Computed values

MnCoPdNi intermetallic in Pmm2 by DFT-LDA => net magnetization 1.45 Bohr magnetons per atom
FeAl intermetallic in Pm-3m by revPBE => net magnetization 0.35 Bohr magnetons per atom
NbCoCu intermetallic in Imma by DFT (PBEsol) => net magnetization 0.09 Bohr magnetons per atom
cesium manganese chloride CsMnCl3 in R-3m by DFT (PBE) (remark: not the ground state) => net magnetization 1.00 Bohr magnetons per atom
titanium chromium aluminum nitride Ti4CrAlN2 in P-6m2, uniaxially strained by +0.5% along [0001] by WC => net magnetization 0.30 Bohr magnetons per atom
lead iron niobium oxide Pb2FeNbO6 in P4/mmm, biaxially strained by +1% in the (100) plane, cell otherwise fixed by DFT (PBE) => net magnetization 0.42 Bohr magnetons per atom
chromium ruthenium palladium nitride Cr6RuPdN2 in P4/mmm by DFT (PBEsol) => net magnetization 0.40 Bohr magnetons per atom
full-Heusler Fe2MnGe by AM05 (remark: not the ground state) => net magnetization 0.76 Bohr magnetons per atom; vs observed: Fe2MnGe (hexagonal DO19, P63/mmc): saturation moment per atom = 1.212 μB (5 K, vibrating sample magnetometry)
Fe9CoPd2 in P4/mmm by DFT (PBEsol) => net magnetization 2.20 Bohr magnetons per atom
MnPdPtCo intermetallic in P4mm by DFT (PBE) => net magnetization 1.42 Bohr magnetons per atom
CsNaNiO2 in C2/m by r2SCAN meta-GGA => net magnetization 0.00 Bohr magnetons per atom
monoclinic MnSb2S4 in C2/m by LDA+U => net magnetization 0.71 Bohr magnetons per atom
lanthanum titanium oxide La3TiO6 in Pm by PBEsol+U => net magnetization 0.10 Bohr magnetons per atom
cesium manganese phosphide CsMn2P2 in I4/mmm, spins antiparallel between neighbouring (110) planes by r2SCAN meta-GGA => net magnetization 0.00 Bohr magnetons per atom
OsAl2 intermetallic in Immm by DFT (PBEsol) => net magnetization 0.00 Bohr magnetons per atom
Pd5CoSn2 intermetallic in Pmm2, P = 2.5 GPa by DFT-LDA => net magnetization 0.19 Bohr magnetons per atom
Ni3VAsO8 in C2/m by PBE+U => net magnetization 0.46 Bohr magnetons per atom
Ba2CaIrO6 in Fm-3m by PW91 (remark: not the ground state) => net magnetization 0.28 Bohr magnetons per atom
FeCoPdNi intermetallic in P4mm by DFT-LDA => net magnetization 1.34 Bohr magnetons per atom; vs observed: FeCoPdNi (alloy, Fm-3m): saturation moment per atom = 1.453 μB (50 K, isothermal magnetization)
PdNi3 intermetallic in P4/mmm by DFT (PBE) => net magnetization 0.57 Bohr magnetons per atom; vs observed: Ni0.75Pd0.25 (alloy, Fm-3m): saturation moment per atom = 0.59 μB
niobium zirconium vanadium nitride NbZrVN3 in Fmm2 by HSE06 hybrid DFT => net magnetization 0.00 Bohr magnetons per atom
nickel iridium chloride NiIrCl6 in C2, uniaxially strained by -1.5% along [100] by DFT-LDA => net magnetization 0.13 Bohr magnetons per atom
nickel gallium selenide NiGa2Se4 in I-42m by DFT (PBE) => net magnetization 0.27 Bohr magnetons per atom
SmOCl in P4/nmm, under biaxial strain of -0.8% in the (110) plane by DFT (PBEsol) => net magnetization 1.67 Bohr magnetons per atom